First-principles data

Calculations on hexaiodobenzene (C6I6) (biaxially strained by -2.25% in the (001) plane) with HSE06+D3 yield a calculated lowest direct band-gap energy E_dir of 2.175 eV and a harmonic mean of the directional hole effective masses of 1.424 m_0.

With HSE06+D3(BJ), we obtain for C14H10N2 in P2_1/c, #14 (at 0.5 gigapascals) a calculated lowest direct band-gap energy E_dir of 3.411 eV.

Experimentally, unstrained ZnTiO3 (R-3) has a band gap of 3.1 eV. With revTPSS, we obtain for LiNbO3-type ZnTiO3 in R3c, #161 (+3.6% uniaxial deformation along [0001], cell otherwise fixed) a calculated lowest direct band-gap energy E_dir of 3.175 eV.

With DSH, we obtain for SiSeS in Pbcm, #57 (Pbcm ordering, 33% unlike pairs) a calculated lowest direct band-gap energy E_dir of 4.527 eV.

With GFN1-xTB (tight binding), we obtain for AlB4N5 in I-4, #82 (-1.5% strain applied along the [001] axis) a calculated lowest direct band-gap energy E_dir of 4.867 eV.

Calculations on In3Se2S in P3m1, #156 (at 1.5 gigapascals) with HSE06+D3 yield a calculated lowest direct band-gap energy E_dir of 1.332 eV.

As measured, unstrained Si3N4 (c (cubic), Fd-3m) has a band gap of 4.8 eV. Calculations on γ-Si3N4 in Fd-3m (+3% biaxial strain in the (111) plane) with DD-RSH-CAM yield a calculated lowest direct band-gap energy E_dir of 4.582 eV and a median photon energy hν for optical transitions of 11.89 eV.

With r2SCAN+rVV10, we obtain for Na2SnS2Te in Imm2, #44 (lattice parameters set to Ag2SnS2Te values) a calculated lowest direct band-gap energy E_dir of 2.107 eV.

With LMBJ, we obtain for AgHgSI in Pmma (+0.8% biaxial strain in the (001) plane) a calculated lowest direct band-gap energy E_dir of 2.247 eV.

Calculations on Cu2GaAlSe4 in Aem2 (+1.2% biaxial strain in the (001) plane) with LC-ωPBE yield a calculated lowest direct band-gap energy E_dir of 5.522 eV.

Calculations on tin zinc sulfide (SnZnS2) in P3m1, #156 with HSE06+D3(BJ) yield a calculated lowest direct band-gap energy E_dir of 0.777 eV.

With GGA-PBEsol, we obtain for barium strontium tantalum oxide (Ba3SrTa2O9) in P6_3/m, #176 (ε_biax = +2.4% in the (0001) plane, all other strains zero) a calculated lowest direct band-gap energy E_dir of 4.054 eV.

Calculations on S in P3_221, #154 (+1.5% strain applied along the [0001] axis) with RS-DDH yield a calculated lowest direct band-gap energy E_dir of 3.737 eV.

With SCAN, we obtain for indium gallium aluminum nitride (InGaAlN3) in I4mm, #107 a calculated lowest direct band-gap energy E_dir of 1.891 eV.

Calculations on SiAs2O7 in P6_3/m, #176 with SCAN yield a calculated lowest direct band-gap energy E_dir of 4.105 eV.

With HSE06 hybrid DFT, we obtain for lead cadmium selenide (Pb3CdSe4) in P4/mmm, #123 a calculated lowest direct band-gap energy E_dir of 0.726 eV.

With HSE06 hybrid DFT, we obtain for sanmartinite (ZnWO4) a calculated lowest direct band-gap energy E_dir of 4.489 eV.

Calculations on Li4Sn2S5O in Cm, #8 with HSE06 hybrid DFT yield a calculated lowest direct band-gap energy E_dir of 1.942 eV and a harmonic mean of the directional hole effective masses of 1.008 m_0.

With r2SCAN0, we obtain for Cd5Be3S7Te in Cm, #8 (-1% strain applied along the [010] axis) a calculated lowest direct band-gap energy E_dir of 3.255 eV.

In the lab, WSSe (alloy, P63/mmc) shows an optical gap of 1.77 eV (1 layer, micro-photoluminescence peak). With GFN1-xTB (tight binding), we obtain for WSSe in P-6m2 (+1% biaxial strain in the (0001) plane, other dimensions held) (remark: doubtful: it relaxed to a cell whose proportions differ from the given one's by over 8%) a calculated lowest direct band-gap energy E_dir of 1.111 eV.

Calculations on HgIn4P4S in R3m, #160 with TPSS yield a calculated lowest direct band-gap energy E_dir of 0.499 eV.

With r2SCAN meta-GGA, we obtain for tungsten indium oxide (WInO4) in P-3m1, #164 (biaxially strained by -2% in the (10-10) plane) a calculated lowest direct band-gap energy E_dir of 3.701 eV.

Calculations on CaPdO3 in P63mc with HSE06 hybrid DFT yield a calculated lowest direct band-gap energy E_dir of 3.627 eV and a harmonic mean of the directional hole effective masses of 1.995 m_0.

With mBJ, we obtain for PdGeS in Pca2_1, #29 (biaxially strained by +0.75% in the (010) plane) a calculated lowest direct band-gap energy E_dir of 0.693 eV.

With DD-r2SCANH, we obtain for CO2 in Pbcn (at 1.5 GPa) a calculated lowest direct band-gap energy E_dir of 11.79 eV.

Calculations on SrTeWO6 in P3, #143 (lattice parameters set to BaTeWO6 values) with HSE06 hybrid DFT yield a calculated lowest direct band-gap energy E_dir of 4.299 eV.

With HSE06 hybrid DFT, we obtain for Ba2AlGeP in P2_1/m, #11 (lattice parameters set to Ba2AlSnP values) a calculated lowest direct band-gap energy E_dir of 0.851 eV.

Calculations on B4N2PAs in Pmm2, #25 with N12-SX yield a calculated lowest direct band-gap energy E_dir of 1.395 eV.

With HSE06 hybrid DFT, we obtain for 4H-GeC in P6_3mc, #186 a calculated lowest direct band-gap energy E_dir of 4.215 eV and a harmonic mean of the directional hole effective masses of 0.438 m_0.

In the lab, BiNbO4 (P-1) shows a band gap of 3.36 eV (powder, diffuse reflectance). Calculations on BiNbO4 in P-1 with r2SCAN0 yield a calculated lowest direct band-gap energy E_dir of 4.792 eV.

When MoO3 (orthorhombic alpha-MoO3, Pnma) is measured, the smallest direct gap is 3.2 eV (nanostructure, diffuse reflectance spectroscopy). Calculations on molybdenum oxide (MoO3) in Cmcm, #63 (+1% strain applied along the [100] axis) with r2SCAN+rVV10 yield a calculated lowest direct band-gap energy E_dir of 1.177 eV.

Calculations on CCl3F3Si in C2/m, #12 (+2.4% strain applied along the [100] axis) with r2SCAN+D3(BJ)-ATM yield a calculated lowest direct band-gap energy E_dir of 6.881 eV.